First-principles data

tetragonal ClLi (I4/mmm, No. 139) by PBE0@PBE => calculated band gap E$_g$ 7.85 eV; vs measured: ClLi (NaCl structure, Fm-3m): band gap 9.5 eV (approximate value)
A-type Y2O3 (P-3m1), +1.5% shear strain between [11-20] and [0001] by HSE06@PBE => calculated band gap E$_g$ 5.96 eV; vs measured: unstrained Y2O3 (Ia-3): band gap 5.6 eV (approximate)
ferroelectric orthorhombic HfO$_2$ by DFT (PBE) => calculated band gap E$_g$ 4.46 eV; vs measured: HfO2 (phase not stated): band gap 5.6 eV
monoclinic MoSnTe$_6$Ti (Cm, No. 8) by DFT (PBE) => calculated band gap E$_g$ 0.00 eV
hexagonal Al$_2$AuCuO$_4$ (P$\bar{6}$m2, No. 187), at a pressure of 9 GPa by DFT (r2SCAN) => calculated band gap E$_g$ 1.42 eV
trigonal MgO$_2$Zn (P3m1, No. 156), (0001) plane strained biaxially by -0.8% by DFT (PBE) => calculated band gap E$_g$ 1.56 eV; vs measured: Mg0.5Zn0.5O (alloy): band gap 4.5 eV (film, metastable solid solution)
CoNi4Cu5 (P-6m2), -0.75% biaxial strain in the (0001) plane by rev-vdW-DF2 (remark: doubtful) => calculated band gap E$_g$ 0.00 eV
rhombohedral AlLiO$_2$ (R3m, No. 160) by DFT (r2SCAN) => calculated band gap E$_g$ 6.27 eV
rhombohedral Au$_4$GaSb (R3, No. 146) by revPBE+D3(BJ) => calculated band gap E$_g$ 0.00 eV
hexagonal AlB$_7$N$_8$ (P$\bar{6}$m2, No. 187), at a pressure of 1.5 GPa by HSE06@PBE => calculated band gap E$_g$ 3.90 eV
rhombohedral GaInO$_3$ (R3c, No. 161), -0.8% [11$\bar{2}$0] uniaxial strain by HSE06@PBE => calculated band gap E$_g$ 3.36 eV; vs measured: unstrained GaInO3 (β-Ga2O3 type, C2/m): band gap 3.3 eV (approximate)
rhombohedral Ni$_4$Ti$_3$ (R$\bar{3}$, No. 148) by DFT (PBE) => calculated band gap E$_g$ 0.00 eV
trigonal S$_{10}$Sn$_4$Zr (P$\bar{3}$m1, No. 164), under biaxial strain of +1.6% in the (0001) plane, other dimensions fixed by HSE06@PBE => calculated band gap E$_g$ 1.89 eV
B2 NiGa (Pm-3m) by RPBE => calculated band gap E$_g$ 0.00 eV
tetragonal BiHf$_2$NaO$_6$ (P4mm, No. 99) by PW91 => calculated band gap E$_g$ 2.77 eV
monoclinic MoS$_2$Se$_2$W (Pm, No. 6), (001) plane strained biaxially by +1% by HSE06@PBE => calculated band gap E$_g$ 1.10 eV; vs measured: MoS2Se2W (alloy, P63/mmc): optical gap 1.74 eV (nanostructure, UV-Vis absorbance)